{"compound": "chalcopyrite copper aluminium disulphide", "system": "Ge dopant on a S site, 1 in 16", "method": "hybrid DFT (HSE06)", "calculated widest DOS gap near the Fermi level EF [eV]": 1.453, "calculated ε(lowest unoccupied) − ε(highest occupied) [eV]": 0.000, "total magnetic moment per cell [Bohr magnetons]": 0.000, "largest single-site spin moment (m_max) [Bohr magnetons]": 0.000, "expt.": "undoped CuAlS2 (chalcopyrite, I-42d): band gap = 3.49 eV"}
{"compound": "1T-stannic selenide", "method": "HSE12s", "calculated widest DOS gap near the Fermi level EF [eV]": 1.286, "calculated ε(lowest unoccupied) − ε(highest occupied) [eV]": 1.286, "expt.": "band gap = 1.02 eV"}
{"compound": "C2BiO3", "space_group": "C2/m", "method": "GW (G0W0 from r2SCAN)", "calculated widest DOS gap near the Fermi level EF [eV]": 3.875, "calculated ε(lowest unoccupied) − ε(highest occupied) [eV]": 3.875}
{"compound": "Cu₂HgSnS₄", "space_group": "No. 121", "method": "hybrid DFT (HSE06)", "calculated widest DOS gap near the Fermi level EF [eV]": 0.799, "calculated ε(lowest unoccupied) − ε(highest occupied) [eV]": 0.799, "expt.": "optical gap = 0.9 eV (at an unstated temperature)"}
{"compound": "Sr₂OsH₆", "space_group": "No. 225", "method": "CAM-B3LYP", "calculated widest DOS gap near the Fermi level EF [eV]": 6.801, "calculated ε(lowest unoccupied) − ε(highest occupied) [eV]": 6.801}
{"compound": "NaCaVO₄", "space_group": "No. 63", "system": "Sn dopant on a vanadium site, 1 in 4", "method": "hybrid DFT (HSE06)", "calculated widest DOS gap near the Fermi level EF [eV]": 4.005, "calculated ε(lowest unoccupied) − ε(highest occupied) [eV]": 0.000, "total magnetic moment per cell [Bohr magnetons]": 1, "largest single-site spin moment (m_max) [Bohr magnetons]": 0.375}
{"compound": "ordered Sn₀.₅GeSi₁.₅N₄", "space_group": "No. 166", "system": "O dopant on a N site (next to 1 Ge and 3 Si), 1 in 16", "method": "BLYP+D3(BJ)", "remark": "doubtful: the moment doesn't fit the electron count, so bands are partly filled on this k-mesh", "calculated widest DOS gap near the Fermi level EF [eV]": 0.672, "calculated ε(lowest unoccupied) − ε(highest occupied) [eV]": 0.000}
{"compound": "AgZn₂GaO₄", "space_group": "No. 121", "system": "Ca dopant on an Ag site, 1 in 4", "method": "DFT (r2SCAN)", "calculated widest DOS gap near the Fermi level EF [eV]": 0.478, "calculated ε(lowest unoccupied) − ε(highest occupied) [eV]": 0.000}
{"compound": "InGaAl4Sb6", "space_group": "Pm", "method": "hybrid DFT (HSE06)", "calculated widest DOS gap near the Fermi level EF [eV]": 1.361, "calculated ε(lowest unoccupied) − ε(highest occupied) [eV]": 1.361}
{"compound": "Ga₇P₆As", "space_group": "No. 8", "system": "S dopant on a P site (site 4 of 6), 1 in 12", "method": "DFT (LDA)", "calculated widest DOS gap near the Fermi level EF [eV]": 1.222, "calculated ε(lowest unoccupied) − ε(highest occupied) [eV]": 0.000}
{"compound": "ordered Cd₀.₂₅Hg₀.₇₅S", "space_group": "No. 31", "system": "Zn dopant on a Cd site, 1 in 4", "method": "B3PW91", "calculated widest DOS gap near the Fermi level EF [eV]": 1.305, "calculated ε(lowest unoccupied) − ε(highest occupied) [eV]": 1.305}
{"compound": "Cs₄HCl₂Br", "space_group": "No. 10", "method": "sX-LDA", "calculated widest DOS gap near the Fermi level EF [eV]": 3.475, "calculated ε(lowest unoccupied) − ε(highest occupied) [eV]": 3.475}
{"compound": "Sr₄NiO₆", "space_group": "No. 167", "system": "neutral Ni vacancy, 44-atom cell", "method": "r2SCAN+rVV10", "calculated widest DOS gap near the Fermi level EF [eV]": 1.237, "calculated ε(lowest unoccupied) − ε(highest occupied) [eV]": 0.068}
{"compound": "Rb₂AcLaS₄", "space_group": "No. 10", "system": "I dopant on a S site (next to 2 Ac, 1 La and 3 Rb), 1 in 16", "method": "r2SCAN+D4", "calculated widest DOS gap near the Fermi level EF [eV]": 3.011, "calculated ε(lowest unoccupied) − ε(highest occupied) [eV]": 0.000}
{"compound": "CdTiO3", "space_group": "Pmc21", "system": "In substituting for Ti, 1 in 8", "method": "hybrid DFT (HSE06)", "calculated widest DOS gap near the Fermi level EF [eV]": 3.574, "calculated ε(lowest unoccupied) − ε(highest occupied) [eV]": 0.277, "total magnetic moment per cell [Bohr magnetons]": 1, "largest single-site spin moment (m_max) [Bohr magnetons]": 0.402, "expt.": "undoped CdTiO3 (phase not stated): band gap = 2.8 eV"}
{"compound": "Tl₂Sn₂S₃", "space_group": "No. 15", "system": "Ga dopant on a Sn site, 1 in 8", "method": "hybrid DFT (HSE06)", "calculated widest DOS gap near the Fermi level EF [eV]": 1.084, "calculated ε(lowest unoccupied) − ε(highest occupied) [eV]": 0.000}
{"compound": "MgZn3S4", "space_group": "Pmm2", "system": "Se substituting for S (next to 2 Mg and 2 Zn), 1 in 16", "method": "DFT (PBEsol)", "calculated widest DOS gap near the Fermi level EF [eV]": 2.237, "calculated ε(lowest unoccupied) − ε(highest occupied) [eV]": 2.237, "expt.": "Zn0.75Mg0.25S (alloy, P63mc): band gap = 3.95 eV (film, 300 K, optical transmission)"}
{"compound": "CsSrCl3", "space_group": "P4/mbm", "method": "DFT (r2SCAN)", "calculated widest DOS gap near the Fermi level EF [eV]": 5.916, "calculated ε(lowest unoccupied) − ε(highest occupied) [eV]": 5.916}
{"compound": "ordered Cd₀.₄Hg₀.₆S₀.₆Se₀.₄", "space_group": "No. 44", "system": "neutral Se vacancy (site 1 of 2), 30-atom cell", "method": "HISS+SOC", "calculated widest DOS gap near the Fermi level EF [eV]": 1.692, "calculated ε(lowest unoccupied) − ε(highest occupied) [eV]": 1.692}
{"compound": "Ag2CdGeS4", "space_group": "Pmn21", "system": "Ga substituting for Ag, 1 in 8", "method": "r2SCAN+D3(BJ)", "calculated widest DOS gap near the Fermi level EF [eV]": 1.070, "calculated ε(lowest unoccupied) − ε(highest occupied) [eV]": 1.070, "expt.": "undoped Ag2CdGeS4 (orthorhombic): band gap = 2.32 eV"}
{"compound": "cotunnite hafnium(IV) oxide", "space_group": "No. 62", "system": "Te dopant on a Hf site, 1 in 8", "method": "hybrid DFT (HSE06)", "calculated widest DOS gap near the Fermi level EF [eV]": 4.252, "calculated ε(lowest unoccupied) − ε(highest occupied) [eV]": 4.252, "expt.": "undoped HfO2 (phase not stated): band gap = 5.5 eV"}
{"compound": "Pb7Se4Te3", "space_group": "Cm", "system": "P substituting for Se (site 2 of 4), 1 in 12", "method": "hybrid DFT (HSE06)", "calculated widest DOS gap near the Fermi level EF [eV]": 0.550, "calculated ε(lowest unoccupied) − ε(highest occupied) [eV]": 0.000}
{"compound": "cubic pyrochlore calcium pyrotantalate", "system": "Ag dopant on a Ca site, 1 in 8", "method": "DD-RSH-CAM", "remark": "doubtful", "calculated widest DOS gap near the Fermi level EF [eV]": 3.031}
{"compound": "HfGe3O8", "space_group": "C2/m", "system": "In substituting for Ge (site 2 of 2), 1 in 9", "method": "hybrid DFT (HSE06)", "remark": "doubtful: a missing or small moment may come from starting with too little spin, or none", "calculated widest DOS gap near the Fermi level EF [eV]": 3.746, "calculated ε(lowest unoccupied) − ε(highest occupied) [eV]": 0.000}
{"compound": "Sr₂CoReO₆", "space_group": "No. 14", "system": "Cl dopant on an O site (site 1 of 3), 1 in 24", "method": "DFT (r2SCAN)", "remark": "not the ground state; doubtful", "calculated widest DOS gap near the Fermi level EF [eV]": 0.218, "calculated ε(lowest unoccupied) − ε(highest occupied) [eV]": 0.218}
{"compound": "SrYCuS₃", "space_group": "No. 63", "method": "HSEsol", "calculated widest DOS gap near the Fermi level EF [eV]": 2.332, "calculated ε(lowest unoccupied) − ε(highest occupied) [eV]": 2.332}
{"compound": "YCuS₂", "space_group": "No. 62", "system": "Se dopant on a S site (4-fold site), 1 in 16", "method": "hybrid DFT (HSE06)", "calculated widest DOS gap near the Fermi level EF [eV]": 2.632, "calculated ε(lowest unoccupied) − ε(highest occupied) [eV]": 2.632}
{"compound": "pyrochlore calcium pyroniobate", "method": "vdW-DF2", "calculated widest DOS gap near the Fermi level EF [eV]": 1.568, "calculated ε(lowest unoccupied) − ε(highest occupied) [eV]": 1.568, "expt.": "Ca2Nb2O7 (phase not stated): band gap = 4.3 eV (powder)"}
{"compound": "Sr₂BiNbO₆", "space_group": "No. 146", "system": "neutral O self-interstitial, 30-atom cell", "method": "TPSS", "calculated widest DOS gap near the Fermi level EF [eV]": 1.315, "calculated ε(lowest unoccupied) − ε(highest occupied) [eV]": 0.345}
{"compound": "In4Ga2P5As", "space_group": "Pm", "method": "hybrid DFT (HSE06)", "calculated widest DOS gap near the Fermi level EF [eV]": 1.313, "calculated ε(lowest unoccupied) − ε(highest occupied) [eV]": 1.313}
{"compound": "KNa₂AcI₆", "space_group": "No. 146", "method": "optB86b-vdW", "calculated widest DOS gap near the Fermi level EF [eV]": 3.937, "calculated ε(lowest unoccupied) − ε(highest occupied) [eV]": 3.937}
{"compound": "rhombohedral tetraaluminium tricarbide", "system": "Na dopant on an Al site (1-fold site), 25% Na", "method": "DFT (LDA)", "calculated widest DOS gap near the Fermi level EF [eV]": 2.327, "calculated ε(lowest unoccupied) − ε(highest occupied) [eV]": 0.000, "expt.": "undoped Al4C3 (R-3m): band gap = 3.0 eV (approximate value)"}